Calculated properties

1. BaPbTi₂O₆ (No. 99): HSE volume 13.6 Å³/atom
2. KRh2P2 (I4/mmm): r²SCAN plasma energy in r2SCAN 3.51 eV, resistivity at 300 K of a square wire 8 nm wide in r2SCAN 27.0 μΩ cm, phonon-limited resistivity at 77 K by Ziman's formula in r2SCAN 2.38 μΩ cm, rise of the phonon-limited resistivity with temperature at 300 K in r2SCAN 0.39 % per K, Drude lifetime of the electrons at 300 K in r2SCAN 20.0 fs, ratio of the highest to the lowest resistivity by direction in r2SCAN 20.77
3. Li₂ThP₂ (No. 164): r²SCAN electronic permittivity 9.23
4. K₂CdI₂F₂ (No. 139): LDA density 4.68 g/cm³
5. CeNiBe (No. 189): GGA-PBE energy of formation -0.22 eV/atom
6. Na4SrSb2 (R-3m), start: r²SCAN: G0W0 from r2SCAN least direct gap by G0W0 from r2SCAN 1.79 eV, excess of the least direct gap over the band gap by G0W0 from r2SCAN 0.02 eV
7. LiPd (No. 166): phonons alone in PBEsol, at 300 K mean free path of electrons at 300 K 31.7 nm
8. Ca₂Tl₅N (No. 164): r2SCAN+rVV10 energy of formation -0.43 eV/atom
9. Tl₂ZnS₄ (No. 11): r2SCAN+rVV10 density-of-states mass of the electrons 0.12 mₑ, electron mass in the lightest direction 0.12 mₑ, electron mass in the heaviest direction 0.15 mₑ, electrons' distance to the next band at their edge 0.79 eV, density-of-states mass of the holes 3.23 mₑ, hole mass in the lightest direction 0.66 mₑ
10. BaMg₃Hg₂ (No. 191): phonons alone in r2SCAN, at 300 K mean free path of electrons at 300 K in r2SCAN 6.7 nm
11. LiMoSbO₆ (No. 60): r²SCAN energy of formation -1.88 eV/atom
12. rock-salt CsF (Fm-3m): G0W0 with spin-orbit coupling calculated band gap 9.13 eV; vs experiment: band gap = 9.9 eV
13. Cs₂NaCoCl₆ (No. 225): r2SCAN+rVV10 density 3.63 g/cm³, energy above competing phases 9 meV/atom, cohesive energy 3.34 eV/atom
14. Pt7Al (Fm-3m): r²SCAN energy of formation -0.35 eV/atom
15. Mg3SbN (Pm-3m): r2SCAN+rVV10 (remark: without LO-TO splitting) top optical phonon 465 cm-1
16. LiAuZn (No. 156): r²SCAN calculated band gap 0.00 eV
17. LiBa₂Bi₃ (No. 11): r2SCAN+rVV10 calculated band gap 0.00 eV
18. polonium dioxide (No. 225): r2SCAN+D4 density 9.95 g/cm³; vs experiment: density = 8.9 g/cm³ (cubic, 298 K)
19. MgThN₂ (No. 166): r²SCAN energy of formation -1.32 eV/atom
20. YNiPb (No. 62): r²SCAN share of sunlight that a flat surface absorbs 50 %, plasmonic quality −ε1/ε2 at 633 nm 0.00, reflectance at 633 nm 46 %, transmittance of daylight through a film 10 nm thick 31 %, contrast of the reflectance between polarisations at 633 nm 15 points, redness a* less yellowness b* 0.00
21. CdHf(CN₂)₃ (No. 188): r²SCAN static permittivity 11.1
22. ThSbTe (No. 71), wavelength: 633, thickness: 10: GGA-PBE yellowness b* -2, chroma C* 4, share of sunlight that a flat surface absorbs 55 %, share of daylight that a film 10 nm thick passes 26 %, width of the hyperbolic range of photon energy 0.90 eV
23. Li₄CuCl₃ (No. 221): r2SCAN+rVV10 energy of formation -1.34 eV/atom
24. Ga2O3 (R3m): r2SCAN+rVV10 density 6.15 g/cm³, energy above competing phases 83 meV/atom, cohesive energy 4.99 eV/atom; vs experiment: Ga2O3 (C2/m): cohesive energy = 4.94 eV per atom (heats of formation); Ga2O3 (corundum, R-3c): density = 6.44 g/cm³ (calculated from unit cell)